C4H12CuN2O6 (C2/c): calculated and measured properties

Volume: calculated: r2SCAN+D3(BJ) 7.959 Å³/atom; r2SCAN+rVV10 7.89 Å³/atom; rVV10 8.168 Å³/atom; HSE06+D3(BJ) 8.17 Å³/atom; vdW-DF-C09 7.647 Å³/atom | measured: 8.51 Å³/atom (diffraction)